Calculated properties

crystal  space group  case  theory  remark  result  measured
Hf2IrGe (hafnium iridium germanide)  No. 36  -  DFT-PBE  -  ΔH_f -0.81 eV per atom  -
Sr2MnO4F2·H2O  P-421m  -  r2SCAN+U  the magnetic order is undecided  site magnetic moment (max.) 0.84 μ_B; saturation magnetic polarisation J_s 0.00 T; ferromagnetic stabilization energy relative to the lowest competing magnetic order 0.0 meV per magnetic atom  -
CoNiBe3  P4/mmm  -  DFT-r2SCAN  -  shear modulus 136.3 GPa; elastic modulus 329 GPa  -
BWO  No. 13  -  DFT-HSE06  -  ΔH_f -1.61 eV per atom  Bi2WO6 (Pca21): formation enthalpy -1441 kJ/mol (oxide-melt solution calorimetry)
AlBaBO4  No. 33  -  DFT-r2SCAN  -  ΔH_f -3.08 eV per atom  -
CuCrF6  P21/c  -  r2SCAN+U  -  magnetic moment 0.00 μB/atom  -
CuFe2S3 (copper iron sulfide)  No. 44  -  DFT-r2SCAN  -  magnetic moment 0.00 μB/atom  -
melilite-type MnBa2Si2O7  -  -  DFT-r2SCAN  the magnetic order is undecided  site magnetic moment (max.) 4.02 μ_B; saturation magnetic polarisation J_s 0.00 T; ferromagnetic stabilization energy relative to the lowest competing magnetic order -3 meV per magnetic atom  ordered moment 4.1 μB (powder, for Mn, neutron diffraction at 0.53 TN)
Ca2FeTaO6 (calcium iron tantalum oxide)  No. 146  -  r2SCAN+U  -  ρ 5.77 g cm⁻³  -
TaMoSe (tantalum molybdenum selenide)  No. 129  -  rev-vdW-DF2  -  magnetic moment 0.00 μB/atom  -
TlBi2O6  P-31m  -  DFT-r2SCAN  -  atomic volume 14.6 Å^3/atom  -
PmPaO4 (promethium protactinium oxide)  No. 141  -  DFT-r2SCAN  -  ΔH_f -3.98 eV per atom  -
SrVHO2  P4/mmm  u: 6.5, double counting: following, kelvin: 600  PBEsol+DMFT at 600 K with U = 6.5 eV, paramagnetic  -  gap in the paramagnetic DMFT spectral function 0.0 eV; correlation-induced mass enhancement calculated with DMFT 7.4; Sommerfeld parameter γ per f.u. in dynamical mean-field theory (DMFT) 30.6 mJ/(mol K²); largest long-lived local moment along one axis in paramagnetic DMFT 1.9 μ_B; max. local √⟨m_z²⟩ (DMFT) 2.20 μ_B  -
LaSbAs  No. 12  -  a learned potential, on a structure that the potential relaxed and DFT didn't  -  equilibrium volume V_0 from ML force field relaxation only (no DFT relaxation) 26.41 Å^3/atom; MLIP formation energy (MLIP-relaxed structure, no DFT relaxation) -1.140 eV per atom; MLP-predicted formation energy with respect to competing phases for a structure relaxed by the MLP only, without DFT 33 meV/atom  -
NaNiF4 (sodium nickel fluoride)  No. 14  -  r2SCAN+U  -  atomic volume 11.9 Å^3/atom  -
Co-Ni-Pt compound CoNiPt5  No. 38  -  DFT-r2SCAN  -  site magnetic moment (max.) 2.32 μ_B; saturation magnetic polarisation J_s 0.53 T; magnitude of the spin polarization at the Fermi level 27 %; ferromagnetic stabilization energy relative to the lowest competing magnetic order 3 meV per magnetic atom  -